First-principles data

RhIrAl<sub>2</sub> (P4/mmm, No. 123); r2SCAN; elastic tensor component C<sub>13</sub> 175.8 GPa; elastic tensor component C<sub>33</sub> 342.9 GPa; elastic tensor component C<sub>44</sub> 132.0 GPa; isotropic Poisson ratio (VRH) 0.291; longitudinal acoustic velocity (polycrystalline average) 5.930 km/s; v<sub>t</sub> (polycrystal) 3.220 km/s
MgZn<sub>2</sub>O<sub>3</sub> (I-4m2, No. 119), +1.5% [001] uniaxial strain; PBEsol; elastic tensor component C<sub>13</sub> 121.8 GPa; elastic tensor component C<sub>33</sub> 163.6 GPa; elastic tensor component C<sub>44</sub> 66.81 GPa; strain energy 0.370 meV atom⁻¹; uniaxial stress σ (positive in tension) 0.847 GPa; isotropic Poisson ratio (VRH) 0.362
calcite-type scandium borate; PBEsol; elastic tensor component C<sub>13</sub> 113.3 GPa; elastic tensor component C<sub>33</sub> 203.3 GPa; elastic tensor component C<sub>44</sub> 78.06 GPa; isotropic Poisson ratio (VRH) 0.297; longitudinal acoustic velocity (polycrystalline average) 8.998 km/s; v<sub>t</sub> (polycrystal) 4.832 km/s
AlB2-type niobium diboride (P6/mmm, No. 191), at p = 2 GPa; PBEsol; elastic tensor component C<sub>13</sub> 202.6 GPa; elastic tensor component C<sub>33</sub> 474.9 GPa; elastic tensor component C<sub>44</sub> 245.9 GPa; isotropic Poisson ratio (VRH) 0.209; longitudinal acoustic velocity (polycrystalline average) 9.325 km/s; v<sub>t</sub> (polycrystal) 5.655 km/s
D022 vanadium trialuminide (I4/mmm, No. 139); PBEsol; elastic tensor component C<sub>13</sub> 49.02 GPa; elastic tensor component C<sub>33</sub> 277.1 GPa; elastic tensor component C<sub>44</sub> 107.6 GPa; isotropic Poisson ratio (VRH) 0.176; longitudinal acoustic velocity (polycrystalline average) 8.392 km/s; v<sub>t</sub> (polycrystal) 5.261 km/s
HfMoN (P3m1); PBEsol; elastic tensor component C<sub>13</sub> 150.1 GPa; elastic tensor component C<sub>33</sub> 443.1 GPa; elastic tensor component C<sub>44</sub> 103.7 GPa; ħω_p (directional average) 4.580 eV; ab-plane unscreened plasma frequency 4.466 eV; ω<sub>p</sub> ∥ c 4.799 eV
LiBaAs (P63/mmc); PBEsol; elastic tensor component C<sub>13</sub> 24.20 GPa; elastic tensor component C<sub>33</sub> 58.85 GPa; elastic tensor component C<sub>44</sub> 31.25 GPa; isotropic Poisson ratio (VRH) 0.202; longitudinal acoustic velocity (polycrystalline average) 4.112 km/s; v<sub>t</sub> (polycrystal) 2.512 km/s
Na (P63/mmc); r2SCAN; elastic tensor component C<sub>13</sub> 3.02 GPa; elastic tensor component C<sub>33</sub> 15.92 GPa; elastic tensor component C<sub>44</sub> 2.20 GPa; ħω_p (directional average) 6.102 eV; ab-plane unscreened plasma frequency 6.110 eV; ω<sub>p</sub> ∥ c 6.084 eV [experiment: Na (Im-3m): plasma energy 5.7 eV (Drude fit to optical data), plasma energy 5.91 eV (from optical plasma edge, core polarisation neglected); Na (bcc, Im-3m): plasma energy 5.71 eV (optical)]
GaAlN<sub>2</sub> (P3m1, No. 156), -1.2% (0001) biaxial strain; PBEsol; elastic tensor component C<sub>13</sub> 105.5 GPa; elastic tensor component C<sub>33</sub> 409.8 GPa; elastic tensor component C<sub>44</sub> 93.81 GPa; strain energy 4.721 meV atom⁻¹; half-trace of the in-plane stress tensor (compression negative) -5.578 GPa; isotropic Poisson ratio (VRH) 0.273
NbVCN (P3m1, No. 156); PBEsol; elastic tensor component C<sub>13</sub> 134.0 GPa; elastic tensor component C<sub>33</sub> 804.8 GPa; elastic tensor component C<sub>44</sub> 146.6 GPa; ħω_p (directional average) 4.171 eV; ab-plane unscreened plasma frequency 4.771 eV; ω<sub>p</sub> ∥ c 2.580 eV
InAl2BN4 (P-42m), +2% uniaxial strain along [001]; PBEsol; elastic tensor component C<sub>13</sub> 142.8 GPa; elastic tensor component C<sub>33</sub> 317.8 GPa; elastic tensor component C<sub>44</sub> 151.9 GPa; strain energy 2.621 meV atom⁻¹; uniaxial stress σ (positive in tension) 4.330 GPa; isotropic Poisson ratio (VRH) 0.261
AlB2-type ScB2 (P6/mmm); PBEsol; elastic tensor component C<sub>13</sub> 77.27 GPa; elastic tensor component C<sub>33</sub> 381.4 GPa; elastic tensor component C<sub>44</sub> 194.4 GPa; isotropic Poisson ratio (VRH) 0.122; longitudinal acoustic velocity (polycrystalline average) 11.22 km/s; v<sub>t</sub> (polycrystal) 7.357 km/s